Computed values

When Ce$_5$Hf$_2$O$_{12}$ (C2/m) is calculated with r²SCAN (remark: the magnetic order is undecided), the largest atom-resolved magnetic moment is 0.84 μ_B and the μ_0M_s is 0.00 T.
When the (02-21) Mg$_2$Ni$_3$P surface (R-3m) (nonmagnetic calculation) is calculated with r²SCAN, the electron work function is 4.29 eV.
When TiSnO$_4$ (I4$_1$md) is calculated with r²SCAN, the ρ is 5.66 g cm⁻³, the decomposition energy (negative if stable) is 49 meV atom⁻¹ and the E$_{coh}$ is 5.77 eV per atom.
We ran r²SCAN on YCo$_{12}$B$_6$ (R-3m) and found that its ρ is 7.71 g cm⁻³, its decomposition energy (negative if stable) is 22 meV atom⁻¹, its E$_{coh}$ is 5.40 eV per atom and its D(E$_F$) is 0.58 per eV per atom.
When an interstitial hydrogen atom in LaPd$_5$ (P6/mmm) is calculated with r²SCAN, the binding energy for single-H insertion is 0.21 eV, the ΔV$_{rel}$(H_i) is -3.2 Å^3 and the net cell magnetic moment change ΔM for one added H atom is 0.00 μ_B.
When RbZnBr$_3$ (P2$_1$) is calculated with r²SCAN, the magnetization M is 0.00 Bohr magnetons per atom.
We ran PBE0 on Lu17Al6MoO36 (P1) (remark: the magnetic order is undecided) and found that its magnetization M is 0.05 Bohr magnetons per atom.
When the (10-11) LiNiSb$_2$ surface (P-3m1) (nonmagnetic calculation) is calculated with r²SCAN, the electron work function is 4.01 eV.
We ran r²SCAN on K$_2$NaAlAs$_2$ (Ibam) and found that its modulus of rigidity is 16 GPa and its Young modulus is 40 GPa.
When Ni$_2$Te$_4$I (C2/m) is calculated with r²SCAN+rVV10, the ρ is 6.86 g cm⁻³, the decomposition energy (negative if stable) is 69 meV atom⁻¹, the E$_{coh}$ is 3.20 eV per atom and the D(E$_F$) is 0.45 per eV per atom.
When 2H-AuAlO$_2$ (P6$_3$/mmc) (start: r²SCAN) is calculated with GW (G0W0 from r²SCAN), the calculated energy gap is 1.87 eV.
When Cu2ZnSnTeSe3 (Cm) is calculated with HSE06+D3, the calculated direct band gap is 0.69 eV, the calculated E$_g$^SOC is 0.60 eV, the ρ is 5.95 g cm⁻³ and the decomposition energy (negative if stable) is 19 meV atom⁻¹.
When the (100) Li$_2$InBi surface (Fm-3m) is calculated with r²SCAN+rVV10, the ionization potential (IP) is 3.18 eV.
When SrYNi (Cmcm) is calculated with r²SCAN, the ρ is 4.27 g cm⁻³, the decomposition energy (negative if stable) is 85 meV atom⁻¹, the E$_{coh}$ is 3.69 eV per atom and the D(E$_F$) is 0.90 per eV per atom.
We ran r²SCAN on BiCuPdSe$_3$ (P2$_1$2$_1$2$_1$) and found that its volume is 23.1 Å3/atom. Measurements on it find a volume of 22.66 Å³/atom (diffraction).
We ran r²SCAN on an interstitial gallium atom in Zr$_3$O (R-3c) and found that its binding energy for single-Ga insertion is -2.15 eV, its ΔV$_{rel}$(Ga_i) is 19.9 Å^3 and its net cell magnetic moment change ΔM for one added Ga atom is 0.00 μ_B.